First-principles data

O2 Ti1 in P6<sub>2</sub>22, hexagonal by RPBE → cell volume per atom 20.3 Å^3/atom; vs expt.: O2 Ti1 (P42/mnm): volume = 10.39 Å³/atom (diffraction)
Bi1 Nb1 O6 Pb2 in I4/m, tetragonal by r2SCAN meta-GGA → ρ 9.005 g/cm^3, nearest-neighbor distance averaged over all atoms 2.151 angstrom, cell length a 5.899 angstrom, c 8.608 angstrom, average distance from the Pb site to its 8 nearest neighbors 2.788 angstrom
O3 Pb2 Sn1 in P2<sub>1</sub>/m, monoclinic, -1.2% uniaxial strain along [100] by rev-vdW-DF2 → effective mass of electrons 0.31 m₀
Bi2 Ni1 O6 Sn1 in R3, rhombohedral by DFT (PBEsol) → maximum local spin moment 1.538 μ_B
layered LiNbO<sub>2</sub> by GW (G0W0@PBEsol) → calculated bandgap energy 2.42 eV
Al2 Ga1 In1 N12 Sc8 in P-1, triclinic, -4.5% biaxial strain in the (001) plane by r2SCAN meta-GGA → cell volume per atom 10.1 Å^3/atom
Bi1 Ge1 Sb3 Te7 in P3m1, trigonal by HSE06@PBE (remark: doubtful: the step to a band edge, which was taken from another method's bands, may not hold here) → calculated minimum vertical band gap 0.328 eV
Ga1 Te1, sheet by r2SCAN meta-GGA → minimum optical phonon frequency ω<sub>min</sub> at the Γ point (imaginary modes negative) 50.41 1/cm